Calculated properties

formula, space group, case, experiment, theory, remark, incompressibility [GPa]
cubic Zr₈V₃CrIr₄, Pm3̄m, -, -, PET-OMat-S (machine-learned potential), -, 171
rhombohedral Ir₃Al₃Si, R3̄m, -, -, DFT-r2SCAN, -, 214
rhombohedral CdHg₃Zn₃Te₇, R3m, -, -, SevenNet-l3i5 (machine-learned potential), -, 37
trigonal Ta₂CSeTe, P3m1, -, -, rev-vdW-DF2, -, 66
rhombohedral Fe₃Al₃Si, R3̄m, -, -, DFT-HSE06, -, 189
hexagonal YLiO₂, P6₃/mmc, -, -, MACE-MPA-0 (machine-learned potential), -, 92
CsBaP, F-43m, -, -, DFT-PBEsol, -, 22
orthorhombic Co₂NiCuAl₄, Amm2, -, -, DFT-r2SCAN, -, 176
tetragonal Ta₅W₄Ni, P4/mmm, -, -, DFT-PBEsol, -, 252
Sc3AuGa3Ge2, P-62m, -, -, DFT-r2SCAN, -, 94
hexagonal DyFe₃B₂, P6/mmm, -, -, PET-OMat-S (machine-learned potential), -, 179
Hf2RePt, P4/mmm, -, -, DFT-r2SCAN, -, 207
orthorhombic Co₇Ge, Pmm2, -, -, MACE-MPA-0 (machine-learned potential), -, 188
NaCl-type InSb, -, at 1 GPa, "InSb (F-43m) at ambient pressure: bulk modulus = 48.1 GPa (single crystal, 0 K, ultrasonic pulses)", DFT-r2SCAN, -, 60
tetragonal Ag₂BrI, P4/mmm, -, -, DFT (LDA), -, 59
tetragonal Fe₅Ge, P4/mmm, -, -, PET-OMat-S (machine-learned potential), -, 133
tetragonal MgLuAg₂, P4/mmm, -, -, PET-OMat-S (machine-learned potential), -, 60
orthorhombic HfV₂C₂, Immm, -, -, PET-MAD-S 1.6 (machine-learned potential), -, 177
orthorhombic Y₃In₃Si, Imm2, -, -, PET-OMat-S (machine-learned potential), -, 57
trigonal HfCr₃Al₂C₂, P3m1, -, -, DFT-r2SCAN, -, 180
tetragonal ScIrCo₂, P4/mmm, -, -, MACE-MPA-0 (machine-learned potential), -, 155
monoclinic Mo₂Cr₂C₃, C2/m, -, -, SevenNet-l3i5 (machine-learned potential), -, 133
orthorhombic Tl₂O₂ClBr, Pmm2, -, -, MACE-MPA-0+D3(BJ) (machine-learned potential), -, 22
trigonal Hf₂Zr₂S₇Se, P3m1, -, -, MACE-MPA-0+D3(BJ) (machine-learned potential), -, 43
tetragonal Pt₈Li, I4/mmm, -, -, DFT-r2SCAN, -, 242
Hf2Cu2GeSiSb2, P-4m2, -, -, DFT-HSE06, -, 108
TiIrGe, P-6m2, -, -, DFT-r2SCAN, -, 209
tetragonal Zr₄Ti₃Al₅V₄, I4mm, -, -, PET-OMat-S (machine-learned potential), -, 110
rhombohedral LaCuS₃, R3̄c, -, -, MACE-MPA-0 (machine-learned potential), -, 91
hexagonal Zr₆SiAs₂, P6̄2m, -, -, DFT-PBEsol, -, 138
rhombohedral Mn₂Co₃GaS₈, R3̄m, -, -, MACE-MPA-0 (machine-learned potential), not the ground state, 66
Al4TeSe5, C2, -, -, DFT-PBEsol, -, 76